Q: What does DFT-LDA give for RbGaCuN2 [P-4m2] (on the lattice of RbScCuN2)?
A: The mean distance to the nearest neighbour is 2.212 Å and the mean distance from the Ga site to its 4 nearest neighbours is 1.994 Å.

Task: estimate the PBE+U result for trigonal NiB2O4F [P3_2].
Answer: formation energy -2.21 eV/atom

Task: estimate the DFT (PBEsol) result for trigonal Cd2AsBr [P3m1] (+1% biaxial strain in the (0001) plane) (remark: without LO-TO splitting).
Answer: highest zone-center phonon frequency 204 cm-1

Q: What does HSE06 hybrid DFT give for orthorhombic Pb2BiTaO6 [Pmm2]?
A: The calculated smallest direct gap is 2.584 eV.

Q: What does PBE+D3(BJ) give for La3Pb [Pm-3m]?
A: The Poisson's ratio (Hill average) is 0.268, the longitudinal speed of sound in a polycrystal is 3.061 km/s, the transverse speed of sound in a polycrystal is 1.723 km/s and the elastic Debye temperature is 181.1 K.

Task: estimate the DFT-LDA result for ZrSnS4 [P-4m2] (remark: doubtful).
Answer: density of states within about 0.2 eV of the Fermi level 0.129 states/eV per atom

Task: estimate the DFT (PBE) result for β-Sn [I4_1/amd] (-1.5% biaxial strain in the (001) plane).
Answer: density of states within about 0.2 eV of the Fermi level 0.488 states/eV per atom, mean Fermi velocity 12.30 10⁵ m/s, energy relative to the unstrained cell 3.677 meV/atom and mean in-plane stress, positive in tension -1.611 GPa

Q: What does DFT (PBEsol) give for TiZrO4 [R-3m] (at 3 GPa)?
A: The mean electron effective mass is 0.90 m_e.

Task: estimate the DFT (PBE) result for orthorhombic Sc4Ni7Si2 [Pbam].
Answer: lattice constant a 6.281 Å, lattice constant b 15.31 Å and lattice constant c 3.796 Å

Q: What does r2SCAN meta-GGA give for orthorhombic SrPbZrRuO6 [Pmmm] (on the lattice of BaSrZrRuO6) (remark: doubtful)?
A: The density of states within about 0.2 eV of the Fermi level is 0.182 states/eV per atom, the spin polarisation near the Fermi level is -99.85 % and the largest spin moment on one atom is 1.439 μB.

Task: estimate the DFT (PBE) result for 2H-GaCuO2.
Answer: volume 11.4 Å³/atom
Experimentally, GaCuO2 (R-3m) has a volume of 11.32 Å³/atom (diffraction).

Task: estimate the PET-OMAD-S+D3(BJ) (machine-learned potential) result for orthorhombic PbZrO3 [Amm2].
Answer: volume 14.1 Å³/atom
When it is measured, the volume is 14.36 Å³/atom (diffraction).

Q: What does revPBE give for Cs2SnClI5 [I4mm] (at 4 GPa)?
A: The volume is 38.2 Å³/atom.

Task: estimate the MACE-MPA-0 (machine-learned potential) result for tetragonal Ba2PbSn3O9 [P4/mmm].
Answer: volume 14.4 Å³/atom

Task: estimate the PET-OMat-S (machine-learned potential) result for monoclinic PtNi3GeSi3 [Pm].
Answer: shear modulus (Hill average) 59.47 GPa and Young's modulus (Hill average) 158.4 GPa

Task: estimate the DFT (PBE) result for Mg2Cd4ZnS7 [R-3m] (+2% biaxial strain in the (0001) plane).
Answer: lattice constant a 3.866 Å, lattice constant c 64.33 Å, density 4.714 g/cm³, mean distance to the nearest neighbour 2.689 Å, shortest distance from Cd to its first shell of neighbours 2.740 Å and longest distance from Cd to its first shell of neighbours 2.759 Å

Task: estimate the LDA+SOC result for tetragonal ScNbPb4 [I422].
Answer: density of states within about 0.2 eV of the Fermi level 0.679 states/eV per atom

Task: estimate the DFT (PBE) result for wurtzite AlSb [P6_3mc] (-4.5% biaxial strain in the (0001) plane).
Answer: volume 28.1 Å³/atom
Experimentally, unstrained AlSb (F-43m) has a volume of 28.86 Å³/atom (diffraction).

Q: What does DFT (PBEsol) give for Sr2HfTiO6 [P4/mmm]?
A: The density is 6.464 g/cm³, the mean distance to the nearest neighbour is 2.136 Å, the lattice constant a is 5.639 Å, the lattice constant c is 4.020 Å and the mean distance from the Ti site to its 6 nearest neighbours is 1.962 Å.

Q: What does DFT (PBE) give for cubic NaI [Fm-3m] (remark: without LO-TO splitting)?
A: The highest zone-center phonon frequency is 103 cm-1.
Measurements on NaI (Fm-3m) find a highest zone-centre phonon of 115 cm⁻¹ (film, far-infrared transmission).

Q: What does DFT (PBE) give for tetragonal TaSbO5 [I4mm] (remark: without LO-TO splitting)?
A: The highest zone-center phonon frequency is 982 cm-1.

Task: estimate the r2SCAN meta-GGA result for a nanosheet of HgSnCl4.
Answer: ionization energy 7.09 eV

Q: What does DFT-LDA give for AlNbAs2Cl2 [P2/m] (at 2 GPa) (remark: doubtful)?
A: The density of states within about 0.2 eV of the Fermi level is 0.473 states/eV per atom.

Task: estimate the LDA (VWN) result for orthorhombic Ge2SSe [Pmn2_1].
Answer: hole mass (harmonic mean over directions) 0.308 m_e

Q: What does PET-OMat-S (machine-learned potential) give for In2GaAl3P6 [Cm] (+2% uniaxial strain along [010])?
A: The volume is 22.8 Å³/atom.

Q: What does DFT (PBEsol) give for rhombohedral K4PbP2 [R-3m] (remark: without LO-TO splitting)?
A: The highest zone-center phonon frequency is 225 cm-1.

Task: estimate the vdW-DF-cx result for orthorhombic NbWO5 [Amm2] (on the lattice of RuWO5).
Answer: density of states within about 0.2 eV of the Fermi level 0.361 states/eV per atom

Q: What does DFT (PBEsol) give for monoclinic Al3As2Sb [Cm] (+1% biaxial strain in the (001) plane) (remark: doubtful)?
A: The hole mass (harmonic mean over directions) is 0.221 m_e.

Q: What does DFT (PBE) give for tetragonal Hf3ZrO8 [P-4m2] (+0.8% biaxial strain in the (110) plane) (remark: doubtful)?
A: The hole mass (harmonic mean over directions) is 1.197 m_e.

Q: What does DFT-LDA give for NaCl-type InAs?
A: The bulk modulus is 76 GPa.
Measurements on InAs (Fm-3m) find a bulk modulus of 40.6 GPa (6-coordinate, high-pressure phase).

Q: What does WC give for Fe7Co [Im-3m] (+2% biaxial strain in the (001) plane)?
A: The density of states within about 0.2 eV of the Fermi level is 0.799 states/eV per atom, the spin polarisation near the Fermi level is 27.01 % and the largest spin moment on one atom is 2.483 μB.

Task: estimate the PBE+D3(BJ) result for trigonal CdZnS2 [P3m1] (-3.6% uniaxial strain along [1-100]).
Answer: volume 22.2 Å³/atom